First-principles data

| Formula | Space group | Case | Functional | Remark | Calculated E_gap [eV] | observed |
|---|---|---|---|---|---|---|
| Pb4SnS3Te2 | I4mm | - | PBEsol | doubtful: the gap is so narrow that the bands may be crossed or inverted | 0.14 | - |
| MgHg2Zn2Te5 | Imm2 | (100) surface plane, 8.9 Å thick film | HISS | - | 1.97 | - |
| arsenopyrite-type FeAsSe | - | (010) surface plane, 5.8 Å thick film | HLE16 | - | 0.33 | bulk FeAsSe (P21/c): band gap 0.6 eV (Arrhenius slope of resistivity) |
| PdAu2Sn2 | C2/c | (001) surface, 9.8 Å film | HSE06 | - | 0.00 | - |
| Sc4CuAu3Ga4 | Pm | - | TM | - | 0.00 | - |
| TaPtS2Se2 | Cm | 2D sheet, 1L | HSE12s | - | 0.00 | - |
| TiNb2 | I4/mmm | (100) surface plane, 11.4 Å thick film | PBEsol | - | 0.00 | - |
| BaRhAg2In4 | R-3m | (11-20) surface plane, 11.5 Å thick film | PBEsol | - | 0.00 | - |